formula & symmetry & case & functional & remark & result & experiment \\
\hline
ZnNaCs$_2$F$_6$ & Fm$\bar{3}$m & at 16 gigapascals & GGA-PBEsol & doubtful: the average over energy may be far from the value at the Fermi level itself, and can even change the other way & near-Fermi-level density of states (DOS, window half-width ≈ 0.2 eV) 1.229 states/eV per atom & - \\
RhSrKH$_6$ & F$\bar{4}$3m & - & GGA-PBEsol & - & incompressibility 36 GPa & - \\
ordered Hg$_{0.2}$Zn$_{0.8}$Te & R3m & at 1 gigapascals & TM & - & computed VBM–CBM gap 0.7 eV & - \\
Nb$_2$ZrC$_2$ & R$\bar{3}$m & at the lattice parameters of TaNb$_2$C$_2$ & r²SCAN & - & intrinsic resistivity at 300 K 16 μΩ cm & - \\
AlLu & Pm$\bar{3}$m & - & PET-OMAD-S (machine-learned potential) & without LO-TO splitting & highest Γ-point phonon frequency 237 cm^-1 & - \\
SnCdAgCuS$_2$Te$_2$ & C2 & - & r²SCAN & doubtful: the gap is so narrow that the bands may be crossed or inverted & computed minimum direct band gap 0.032 eV & - \\
Ta4NiIr7 & C2/m & - & r²SCAN & - & cell volume per atom 15 Å3/atom & - \\
Al$_2$CuMo$_3$ & P2/m & - & PET-OMat-S (machine-learned potential) & without LO-TO splitting & highest Γ-point phonon frequency 343 cm^-1 & - \\
RbNbSe3 & Cmc21 & -1% biaxial strain in the (001) plane & r2SCANh & - & computed VBM–CBM gap 0.5 eV & - \\
VNb$_2$Zr$_2$N$_5$ & P3m1 & at the lattice parameters of Ta$_2$Nb$_2$VN$_5$ & HSE & - & near-Fermi-level density of states (DOS, window half-width ≈ 0.2 eV) 0.262 states/eV per atom & - \\
ZnMg$_2$N$_2$ & I4/mmm & -1% uniaxial deformation along [100] & vdW-DF-C09 & - & E$_{strain}$ 0.902 meV atom⁻¹; applied uniaxial stress (σ > 0 for tension) -2.593 GPa & - \\
ordered Mg$_{0.5}$Cd$_{0.5}$O & R$\bar{3}$m & +1.6% biaxial strain parallel to (0001) & GGA-PBEsol & - & cell volume per atom 11 Å3/atom & - \\
CaRu2O6 & P-31m & - & SevenNet-l3i5 (machine-learned potential) & - & Voigt–Reuss–Hill shear modulus 29.71 GPa; E$_{Hill}$ 80.20 GPa; single-crystal elastic constant C11 179.9 GPa; single-crystal elastic constant C12 107.8 GPa; single-crystal elastic constant C13 61.64 GPa; single-crystal elastic constant C33 81.44 GPa & - \\
delafossite silver gallium oxide & R$\bar{3}$m & shear strain of +6.75% between the [1$\bar{1}$00] and [11$\bar{2}$0] directions & r²SCAN & - & E$_{strain}$ 14.27 meV atom⁻¹; stress in shear 5.587 GPa & - \\
AgK$_5$O$_2$Po & P4/mmm & - & LDA & doubtful & effective mass of electrons 0.97 m0 & - \\
ruthenium dinitride & Pnnm & +1.5% uniaxial deformation along [001] & PET-OMAD-S (machine-learned potential) & - & cell volume per atom 9 Å3/atom & - \\
Zn$_2$HgCdS$_4$ & R3m & -3% uniaxial deformation along [11$\bar{2}$0] & LDA & - & computed VBM–CBM gap 0.4 eV & - \\
Li2CdSiSe2Te2 & Fmm2 & - & LDA & - & incompressibility 37 GPa & - \\
ordered ZnS0.25Se0.25Te0.5 & Cm, no. 8 & - & r²SCAN & - & lowest zone-centre optic mode frequency (negative when imaginary) 50.63 cm^-1 & - \\
rock-salt calcium oxide & - & at 12 gigapascals & SCAN+rVV10 & - & cell volume per atom 13 Å3/atom & CaO (Fm-3m) at ambient pressure: volume 13.94 Å³/atom (298 K, diffraction) \\
Al$_2$Ca$_3$Se$_6$ & R3 & - & PET-OMAD-S (machine-learned potential) & - & single-crystal elastic constant C44 9.72 GPa; ν$_H$ 0.273; polycrystalline longitudinal elastic wave velocity v$_l$ 3.186 km s⁻¹; transverse acoustic velocity v$_T$ in polycrystalline form 1.779 km s⁻¹; Debye temperature derived from elastic moduli 195.0 K & - \\
PdNiCr$_8$ & Cmmm & - & GGA-PBEsol & doubtful & theoretical density 8.384 g/cm^3; average nearest-neighbor distance 2.433 Å; lattice constant a 3.972 Å; length of lattice vector b 20.11 Å; c-axis lattice parameter 2.882 Å; mean bond length at the Ni site for 8-fold coordination 2.473 Å & - \\
Pt$_2$Nb$_3$Mo$_3$ & R32 & - & GGA-PBEsol & doubtful & intrinsic resistivity at 300 K 189 μΩ cm & - \\
Sn$_2$MgCaO$_6$ & R3 & - & GGA-PBEsol & - & ⟨ε$_∞$⟩ 3.977; direction-averaged n(0) 1.994; extraordinary minus ordinary refractive index -0.112 & - \\
CsSiTe$_3$ & P$\bar{1}$ & - & PET-OMat-S+D3(BJ) (machine-learned potential) & - & Voigt–Reuss–Hill shear modulus 6.26 GPa; E$_{Hill}$ 16.38 GPa; ν$_H$ 0.308; polycrystalline longitudinal elastic wave velocity v$_l$ 2.172 km s⁻¹; transverse acoustic velocity v$_T$ in polycrystalline form 1.145 km s⁻¹; Debye temperature derived from elastic moduli 113.5 K & - \\
AlIn$_2$AsSb$_2$ & P3m1 & +2% biaxial strain parallel to (0001) & LC-ωPBE & - & computed minimum direct band gap 4.510 eV; E$_{strain}$ 9.810 meV atom⁻¹; average in-plane normal stress (+ tensile, − compressive) 2.637 GPa & - \\
NiRuLaP$_2$ & I$\bar{4}$m2 & - & GGA-PBEsol & without LO-TO splitting & highest Γ-point phonon frequency 381 cm^-1 & - \\
MgYInCu & F-43m & on the lattice of MgYAgCu & LDA & - & near-Fermi-level density of states (DOS, window half-width ≈ 0.2 eV) 0.331 states/eV per atom; mean Fermi speed 7.603 10⁵ m/s & - \\
SnCa$_2$Te$_3$ & P$\bar{3}$m1 & - & r²SCAN & - & theoretical density 4.899 g/cm^3; average nearest-neighbor distance 3.200 Å; lattice constant a 4.520 Å; c-axis lattice parameter 11.14 Å; average of the 6 shortest interatomic distances from the Te site 3.203 Å & - \\
ferruccite (NaBF4) & Cmcm & at 4.5 GPa & GGA-PBEsol & - & computed VBM–CBM gap 8.5 eV & - \\
PtMo$_3$Nb$_4$ & Pmmm & under biaxial strain of +4.5% in the (001) plane, other dimensions fixed & r²SCAN & - & lowest zone-centre optic mode frequency (negative when imaginary) 41.20 cm^-1 & - \\
BiAlBa$_2$O$_6$ & Fm$\bar{3}$m & - & r²SCAN & - & cell volume per atom 13 Å3/atom & - \\